DFT results

| Crystal | Symmetry | expt. | Method | Remark | Result |
|---|---|---|---|---|---|
| SnS | P4/nmm | - | rev-vdW-DF2 | doubtful: the cell is unstable against strain in DFT | elastic constant C11 30.33 GPa; elastic constant C12 65.32 GPa; elastic constant C13 17.68 GPa; elastic constant C33 26.15 GPa; elastic constant C44 8.29 GPa |
| B20 RhGe | P213 | RhGe (Pnma): melting point = 1550 K | PBEsol | - | melting point 1319 K |